First-principles data

Rb6Ba3P4S16 (P-42m, #111), site: Ba1; an estimate of Eu²⁺'s light (r2SCAN+U ΔSCF and a learned potential's force constants, scaled to measurement); estimated energy of Eu²⁺'s 5d-4f emission: 2.59 eV
beta-gallium(III) oxide, (100) facet, against: GaAs; HSE06, with the vacuum from r2SCAN+rVV10; ionisation energy by HSE06: 8.06 eV; electron affinity by HSE06: 3.82 eV [lab value: electron affinity = 4 eV (single crystal, (100) face, photoemission spectroscopy)]
C11H9O10 (P-3, #147), gap: G0W0, wavelength: 589, thickness: 500; r2SCAN with independent particles and G0W0's gap, at long wavelengths; long-wave refractive index by independent particles: 1.44; long-wave birefringence by independent particles: 0.050
Sr2Ir (I4/mcm, #140); GGA-PBE; volume: 30.4 Å³/atom